Task: estimate the LDA result for ordered Sc0.5In0.5N (Pmn21).
Answer: calculated smallest direct gap 1.725 eV

Q: What does optPBE-vdW give for ordered Ba1.5Sr0.5Ag2Se3 (Cm) (-1.5% biaxial strain parallel to (100))?
A: The calculated smallest direct gap is 1.067 eV.

Task: estimate the HSE06 result for AgAlTe2 (P42/m).
Answer: calculated smallest direct gap 3.199 eV
Measurements on AgAlTe2 (I-42d) find a band gap of 2.27 eV.

Q: What does DD-r2SCANH give for Cd2Zn3S2Te3 (R3m) (at 0.5 GPa)?
A: The calculated smallest direct gap is 1.238 eV.

Task: estimate the r2SCAN0 result for Rb2TeO4 (I4/mmm).
Answer: calculated smallest direct gap 4.718 eV

Q: What does HSE06 give for ordered AlP0.5As0.5 (P-4m2)?
A: The calculated smallest direct gap is 2.160 eV.

Q: What does HSE06 give for BaAg2TiF8 (P2/m) (-0.75% biaxial strain in the (100) plane)?
A: The calculated smallest direct gap is 3.739 eV.

Task: estimate the BLYP+SOC result for LiTiPdIn (F-43m).
Answer: calculated smallest direct gap 0.877 eV

Q: What does r2SCAN give for Cs2ThBr5I (I4mm) (+0.8% uniaxial strain along [100])?
A: The calculated smallest direct gap is 4.016 eV.

Task: estimate the HSE06 result for Ba2BiNbO6 (C2/m).
Answer: calculated smallest direct gap 3.166 eV
Experimentally, Ba2BiNbO6 (double perovskite, R-3) has a smallest direct gap of 3.24 eV (film, UV-vis transmission and reflection).

Q: What does r2SCAN give for YAl3C3 (P63/mmc) (keeping the ScAl3C3 lattice) (remark: doubtful: the gap is so narrow that the bands may be crossed or inverted)?
A: The calculated smallest direct gap is 1.078 eV.

Q: What does DD-r2SCANH give for Cs2GeClBr5 (I4mm)?
A: The calculated smallest direct gap is 3.718 eV.

Task: estimate the HSE06 result for Ag2GaBS4 (I-4).
Answer: calculated smallest direct gap 2.974 eV and hole mass (harmonic mean over directions) 0.804 m_e

Q: What does GW (G0W0@r2SCAN) give for Pb5Hg2S6Se (Imm2)?
A: The calculated smallest direct gap is 1.349 eV.

Task: estimate the HSE06 result for Ag2ScF5 (Immm) (pressure: 6 GPa).
Answer: calculated smallest direct gap 3.562 eV

Task: estimate the HSE06 result for Cs2NaIrCl6 (P-3m1).
Answer: calculated smallest direct gap 3.684 eV

Task: estimate the HSE06 result for Ba5OSe4 (Immm).
Answer: calculated smallest direct gap 2.893 eV

Task: estimate the r2SCAN0 result for ordered In0.75Al0.25P0.75As0.25 (Pmm2).
Answer: calculated smallest direct gap 2.447 eV

Q: What does PBEsol give for Ba3La4O9 (R32)?
A: The calculated smallest direct gap is 2.908 eV.

Q: What does mBJ give for wurtzite BeO (P63mc) (pressure: 4 GPa)?
A: The calculated smallest direct gap is 9.802 eV.
When BeO (P63mc) at ambient pressure is measured, the band gap is 10.59 eV (ground-state structure, not zinc-blende; at Γ).

Q: What does DD-r2SCANH give for LiLu2TaO6 (P21/c)?
A: The calculated smallest direct gap is 6.973 eV.

Task: estimate the sX-LDA result for LaSi2NbO8 (I-4m2).
Answer: calculated smallest direct gap 3.736 eV

Q: What does PBEsol give for ordered In0.2Al0.8N (R-3m) (pressure: 12 GPa)?
A: The calculated smallest direct gap is 3.581 eV.
Experiment gives In0.2Al0.8N (alloy, P63mc) a band gap of 4.44 eV (film, in the basal plane, 300 K, spectroscopic ellipsometry).

Q: What does DD-RSH-CAM give for SiSSe (C2/m)?
A: The calculated smallest direct gap is 4.266 eV.